DFT-LDA predicts that TaRuCoGa (F-43m) (-1% biaxial strain in the (111) plane) has an average volume per atom of 13.2 Å³ per atom. DFT (PBEsol) predicts that CuBi2S3F (P2_1/m, #11) has an average volume per atom of 19.6 Å³ per atom. Experiment gives SnO2 (P42/mnm) a volume of 11.91 Å³/atom (diffraction). r2SCAN meta-GGA predicts that tin dioxide (P6_222, #180) has an average volume per atom of 22.7 Å³ per atom. HSE06 hybrid DFT predicts that CdMg7S6Se2 (P3m1, #156) (+2% biaxial strain in the (0001) plane) has an average volume per atom of 24.5 Å³ per atom.